At the r2SCAN+rVV10 level, the (101) surface of KInSe2 [C2/c] (against: water) (remark: a learned potential puts a cut that couldn't be used 0.11 J/m² lower) shows a semilocal ionisation energy of 5.25 eV and a semilocal electron affinity of 3.19 eV.
At the r2SCAN+rVV10 level, the (2-1-12) surface of InSiAsO6 [P312] (remark: about 0.7 eV less on a face of like energy) shows a semilocal ionisation energy of 8.39 eV and a semilocal electron affinity of 4.92 eV.
According to r2SCAN+rVV10, a RaLaSiO2N2H(001) slab [Pnma, No. 62] (remark: about 1.4 eV more on a face of like energy; the crystal distorts in a learned potential) has a semilocal ionisation energy of 3.02 eV and a semilocal electron affinity of -0.24 eV.
At the r2SCAN+rVV10 level, a LiGeSeS(111) slab [P-1, No. 2] (against: water) shows a semilocal ionisation energy of 5.21 eV and a semilocal electron affinity of 3.37 eV.
According to r2SCAN+rVV10, the (11-1) surface of Ca2P2O7 [C2/c] has a semilocal ionisation energy of 6.69 eV and a semilocal electron affinity of 0.67 eV.
According to r2SCAN+rVV10, the (0001) surface of Ga2Al2Si11C11O6 [P3m1] has a semilocal ionisation energy of 7.40 eV and a semilocal electron affinity of 5.53 eV.
At the r2SCAN+rVV10 level, the (10-12) surface of BaP2N4 [P6322] (remark: about 0.3 eV less on a face of like energy; a learned potential puts a cut that couldn't be used 0.35 J/m² lower) shows a semilocal ionisation energy of 5.10 eV and a semilocal electron affinity of 1.90 eV.
At the r2SCAN+rVV10 level, the (112) surface of Cu2Al2TeSe3 [Fmm2] (remark: a learned potential puts a cut that couldn't be used 0.12 J/m² lower) shows a semilocal ionisation energy of 5.04 eV and a semilocal electron affinity of 3.83 eV.
According to r2SCAN+rVV10, an alpha-quartz-type GaAsO4(01-12) slab has a semilocal ionisation energy of 9.62 eV and a semilocal electron affinity of 5.51 eV.
At the r2SCAN+rVV10 level, the (100) surface of RbTaNb2O8 [P2/c] shows a semilocal ionisation energy of 3.72 eV and a semilocal electron affinity of -0.27 eV.
At the r2SCAN+rVV10 level, a GeSiS3(010) slab [Pc, No. 7] shows a semilocal ionisation energy of 5.18 eV and a semilocal electron affinity of 3.31 eV.
According to r2SCAN+rVV10, a Li2(NH3)2Te(001) slab [C2/m, No. 12] (atoms: as cut) has a semilocal ionisation energy of 2.95 eV and a semilocal electron affinity of 0.32 eV.
At the r2SCAN+rVV10 level, a NaLu2AgO4(0001) slab [P-3m1, No. 164] (against: InP) (remark: about 2.9 eV more on a face of like energy) shows a semilocal ionisation energy of 2.12 eV and a semilocal electron affinity of -0.91 eV.
At the r2SCAN+rVV10 level, a Fr3SbTe3(11-20) slab [R3m, No. 160] (atoms: as cut) shows a semilocal ionisation energy of 3.68 eV and a semilocal electron affinity of 2.20 eV.
According to r2SCAN+rVV10, a MnTiF8(100) slab [C2/m, No. 12] has a semilocal ionisation energy of 10.28 eV and a semilocal electron affinity of 8.39 eV.
According to r2SCAN, a BaCa3N2F2(010) slab [P2/c, No. 13] has a semilocal ionisation energy of 1.81 eV and a semilocal electron affinity of -0.39 eV.
According to r2SCAN+rVV10, a Cs2Ba2SrO4(0001) slab [P-3m1, No. 164] has a semilocal ionisation energy of 1.69 eV and a semilocal electron affinity of -0.23 eV.
At the r2SCAN+rVV10 level, a LiLa3GeS7(10-10) slab [P6_3, No. 173] (against: water) (remark: about 1.0 eV less on a face of like energy) shows a semilocal ionisation energy of 5.95 eV and a semilocal electron affinity of 3.67 eV.
At the r2SCAN+rVV10 level, the (0001) surface of WS2 [P-6m2] (against: water) shows a semilocal ionisation energy of 5.38 eV and a semilocal electron affinity of 4.08 eV. In the lab, WS2 (R3m) shows an ionisation energy of 5.74 eV (film, 1 layer) and an electron affinity of 3.62 eV (film, 1 layer, inverse photoemission with UPS).
According to r2SCAN+rVV10, a CsLiO(100) slab [P2_1/c, No. 14] has a semilocal ionisation energy of 2.04 eV and a semilocal electron affinity of -1.19 eV.
According to r2SCAN, the (01-12) surface of CaSnO3 [R-3] has a semilocal ionisation energy of 6.20 eV and a semilocal electron affinity of 2.41 eV. Experimentally, CaSnO3 (Pnma) has an ionisation energy of 8.207 eV (film, 17 nm, in situ UPS).
At the r2SCAN+rVV10 level, a GaO(001) slab [Pbca, No. 61] (remark: about 0.5 eV more on a face of like energy) shows a semilocal ionisation energy of 6.09 eV and a semilocal electron affinity of 3.88 eV.
At the r2SCAN+rVV10 level, an Ag2Hg2NiF18(0001) slab [P-3, No. 147] shows a semilocal ionisation energy of 10.79 eV and a semilocal electron affinity of 9.22 eV.
At the r2SCAN+rVV10 level, a GeAs2O7(001) slab [P2_1, No. 4] shows a semilocal ionisation energy of 10.33 eV and a semilocal electron affinity of 6.80 eV.